At the HSE06 level, CaSnSeO₆ [P312] shows a volume of 12.6 Å³/atom.
At the HSE06 level, Mn₃Cu₃Se₈ [R-3m] (spins up-up-down) (remark: doubtful: the result may owe much to the strain of another method's geometry) shows an energy relative to the parallel start of 85.70 meV per Mn atom.
At the r2SCAN level, InSbTe₂ [C2/m] (at 4 GPa) (remark: doubtful: two programs disagree under PBEsol) shows a longest distance from Te to its first shell of neighbours of 3.148 Å.
At the r2SCAN level, CoPdNi₂Si₄ [Pm] (+3% biaxial strain in the (001) plane, other dimensions held) shows a density of states within about 0.2 eV of the Fermi level of 0.265 states/eV per atom and a mean in-plane stress, positive in tension of 10.81 GPa.
According to SevenNet-0 (machine-learned potential), La₆GeBi₂ [Amm2] (remark: doubtful) has a formation energy of -0.73 eV/atom.
According to PET-OMat-S (machine-learned potential), SrPd5Ge2 [Immm] (+2.4% biaxial strain in the (001) plane) has an energy relative to the unstrained cell of 9.963 meV/atom and a mean in-plane stress, positive in tension of 3.587 GPa.
According to LDA, antiperovskite Li₃SeH (+1% biaxial strain in the (111) plane, other dimensions held) has a computed band gap of 3.51 eV.
At the r2SCAN level, Cd₇ZnS₇Se [R3m] shows a density of 4.777 g/cm³, a mean distance to the nearest neighbour of 2.514 Å, a lattice constant a of 4.138 Å, a lattice constant c of 81.26 Å and a mean distance from the Zn site to its 4 nearest neighbours of 2.461 Å.
According to MACE-MPA-0 (machine-learned potential), SiAl₂C [R-3m] has a bulk modulus of 114 GPa.
At the r2SCAN+D3(BJ) level, CH₇N₇O₄ [Pc] shows a lattice constant a of 3.389 Å, a lattice constant b of 7.294 Å, a lattice constant c of 13.78 Å, a density of 1.772 g/cm³, a mean distance to the nearest neighbour of 1.116 Å and a β of the conventional cell of 94.50 °. Measurements on it find a = 3.599 Å (single crystal, 293 K, single-crystal X-ray diffraction, on the paper's own axes).
At the HISS level, CrB-type ZrSi (-3% uniaxial strain along [001], other dimensions held) shows a density of states within about 0.2 eV of the Fermi level of 0.210 states/eV per atom, a mean Fermi velocity of 6.193 10⁵ m/s, an energy relative to the unstrained cell of 14.51 meV/atom and a uniaxial stress, positive in tension of -9.314 GPa.
According to PBEsol, RaSrCaFeS₆ [F-43m] has a lowest optical phonon at the zone centre (negative if imaginary) of -68.18 cm⁻¹.
According to r2SCAN, Mg₂CuGaSe₄ [I-4] has a volume of 24.0 Å³/atom.
According to r2SCAN+rVV10, SnS [P21/m] has a volume of 24.2 Å³/atom. In experiments on SnS (Pnma), the volume is 24.19 Å³/atom (diffraction).
At the r2SCAN level, Hf₂GaN [R-3m] shows a volume of 15.3 Å³/atom.
At the SevenNet-l3i5 (machine-learned potential) level, Mg₃LaZr₂ [P4/mmm] shows a volume of 24.7 Å³/atom.
At the PET-OMat-S (machine-learned potential) level, LaNiRuIn₂ [P4/nmm] shows a formation energy of -0.23 eV/atom.
According to r2SCAN, Cu4IrNiAl6 [P4mm] (on the lattice of Ru4IrNiAl6) has a density of states within about 0.4 eV of the Fermi level of 0.250 states/eV per atom.
According to SOGGA, In₃BP₄ [R-3m] (at 6 GPa) has a density of states within about 0.2 eV of the Fermi level of 0.325 states/eV per atom.
According to PBEsol, Hf₄RuAg₃ [P4/mmm] has a density of states within about 0.2 eV of the Fermi level of 0.900 states/eV per atom, a shear modulus (Hill average) of 29.87 GPa, a Young's modulus (Hill average) of 83.80 GPa, an elastic constant C11 of 170.8 GPa, an elastic constant C12 of 120.7 GPa and an elastic constant C13 of 139.0 GPa.
According to PBEsol+DMFT, Ti3VAl2N2 [P-3m1] (P-3m1 order with 17% unlike pairs) has a computed band gap of 0.00 eV.
According to r2SCAN, ZnSiBiSb [I212121] has a shear modulus (Hill average) of 30.06 GPa, a Young's modulus (Hill average) of 75.49 GPa, a Poisson's ratio (Hill average) of 0.256, a longitudinal speed of sound in a polycrystal of 3.870 km/s, a transverse speed of sound in a polycrystal of 2.217 km/s and an elastic Debye temperature of 239.2 K.
According to r2SCAN+D3(BJ), MgSe₂ [P-3m1] has a volume of 22.1 Å³/atom.
At the HISS level, Pt₅Al [P4/mmm] shows a computed band gap of 0.00 eV.
According to PBEsol, CaAgCl₄ [I4/mcm] has a volume of 23.5 Å³/atom.
According to HSE06, TaNb₂MoC₄ [P-1] (C2/m order) has a density of states within about 0.4 eV of the Fermi level of 0.278 states/eV per atom.
According to HISS, Ca₃Ag₂In [P4/mmm] (remark: without LO-TO splitting) has a highest zone-center phonon frequency of 175 cm-1.
According to PBEsol, hexagonal Rb₂MnF₆ (spins ferromagnetic) has a net magnetic moment of 0.33 μB/atom.
At the PBEsol+DMFT level, Nd₂NiO₄ [I4/mmm] (remark: 4f levels left out) shows a computed band gap of 1.74 eV.
At the MS1 level, Mg6TiO8 [Fm-3m] (-1% uniaxial strain along [001]) (remark: doubtful) shows a mean electron effective mass of 3.06 m_e.
According to HSE03, Sc₅Co₄Sn [P4/mmm] (remark: doubtful: it relaxed to a cell whose proportions differ from the given one's by over 8%) has a density of states within about 0.2 eV of the Fermi level of 0.309 states/eV per atom, a spin polarisation near the Fermi level of 4.75 % and a largest spin moment on one atom of 1.679 μB.
According to r2SCAN+D3(BJ), Pt₃SSe₅ [P31m] (+1% uniaxial strain along [11-20]) has a volume of 20.6 Å³/atom.